Computed values

crystal & space group & system & method & remark & calculated bandgap [eV] & experiment \\
\hline
Hf2V3NbN6 & P-6m2 & on the lattice of Hf2Ta3NbN6 & HSE06 & - & 0.00 & - \\
Cd2Zn3O5 & R-3m & - & HSE06 & - & 1.63 & Cd0.4Zn0.6O (alloy, wurtzite, P63mc): optical gap = 2.95 eV (direct, electrodeposited polycrystalline film, optical transmission) \\
SrMgCu2 & R3m & on the lattice of SrMgZn2 & HSE06 & - & 0.00 & - \\
NbOsRh2 & C2/m & - & HSE06 & - & 0.00 & - \\
C54 RuAl2 & - & at 3 GPa & mBEEF & - & 0.18 & RuAl2 (Fddd) at ambient pressure: band gap = 0.3 eV (polycrystal, 95% dense, Arrhenius fit of resistivity above 500 K) \\
CoAsS4 & C2/m & - & HSE06 & - & 0.71 & - \\
LiAuF4 (lithium gold fluoride) & C2/m & - & PBE0 & - & 4.94 & - \\
fergusonite YNbO4 & C2/c & - & HSE06 & - & 5.24 & optical gap = 4.3 eV (luminescence excitation spectrum) \\
RaPdCl6 (radium palladium chloride) & R-3m & - & HSE06 & - & 1.86 & - \\
Hf3Nb5Ru4 & I4/mmm & +2% uniaxial strain along [001] & LDA & - & 0.00 & - \\
NbMoSi4 & C2/m & at 1.5 GPa & optB88-vdW & - & 0.00 & - \\
LiNbPtCd & F-43m & on the lattice of LiNbPtZn & WC & - & 0.63 & - \\
intermetallic MgLaPt2Al2 & P-3m1 & - & r²SCAN+rVV10 & - & 0.00 & - \\
BaNbNO2 & P4mm & - & TASK & - & 2.40 & BaNbNO2 (Pm-3m): optical gap = 1.82 eV (powder, 298 K, absorption onset, UV-Vis reflectance) \\
Sr2ZnAsBi & Cmc2_1 & - & optB88-vdW & doubtful: the gap is so narrow that the bands may be crossed or inverted & 0.07 & - \\
V3S2Se3Te & Cm & - & HSE06+D3(BJ) & - & 0.36 & - \\
Ti3W & Immm & - & AM05 & - & 0.00 & - \\
intermetallic AuZn5 & P-62m & -1.5% biaxial strain in the (0001) plane, other dimensions held & HSE06 & - & 0.00 & - \\
MgZnTh2N4 (magnesium zinc thorium nitride) & Pmm2 & - & rVV10+SOC & - & 0.43 & - \\
NbTi2Ru3 & P4/mmm & on the lattice of ZrTi2Ru3 & HSE06 & - & 0.00 & - \\
Hf3S3Se2Te & P3m1 & +2.25% biaxial strain in the (0001) plane, other dimensions held & LDA & - & 0.00 & - \\
ZrTa2Rh9 & P-3m1 & -1% uniaxial strain along [11-20] & HSE06 & - & 0.00 & - \\
Sc2InN3 (scandium indium nitride) & Cmcm & - & HISS+SOC & - & 2.23 & - \\
ZrTa3C4 (zirconium tantalum carbide) & Cmmm & - & HSE03 & - & 0.00 & - \\